First-principles data

[PBEsol] In2LaN3 in P-3m1, #164, P3m1 order with 17% unlike pairs (remark: doubtful: the gap is so narrow that the bands may be crossed or inverted): calculated band gap = 0.14 eV
[SevenNet-l3i5 (machine-learned potential)] ordered Ba0.5Sr0.5PbO3 in P4/mmm, #123: shear modulus (Hill average) = 56.32 GPa, Young's modulus (Hill average) = 143.7 GPa, elastic constant C11 = 204.0 GPa, elastic constant C12 = 59.13 GPa, elastic constant C13 = 57.01 GPa, elastic constant C33 = 205.5 GPa
[PBE+D3(BJ)] CdO in Fm-3m, #225: volume = 13.2 Å³/atom [measured: volume 12.94 Å³/atom (diffraction)]
[HSE06@PBE] SnSi5C6 in P3m1: calculated band gap = 1.74 eV
[MACE-MPA-0 (machine-learned potential)] MnFeNi2 in P4/mmm (remark: not the ground state): elastic constant C44 = 134.5 GPa, Poisson's ratio (Hill average) = 0.252, longitudinal speed of sound in a polycrystal = 6.019 km/s, transverse speed of sound in a polycrystal = 3.468 km/s, elastic Debye temperature = 506.9 K
[PBE+D3] In3GaTeSe3 in P3m1: calculated smallest direct gap = 0.174 eV
[r2SCAN] ordered Ga0.75Al0.25N in C2/m, #12 (remark: doubtful): hole mass (harmonic mean over directions) = 0.791 m_e
[r2SCAN] cubic GeMg2, at 3 GPa: calculated band gap = 0.39 eV [measured: GeMg2 (Fm-3m) at ambient pressure: band gap 0.55 eV (polycrystal, thermal gap, extrapolated to 0 K)]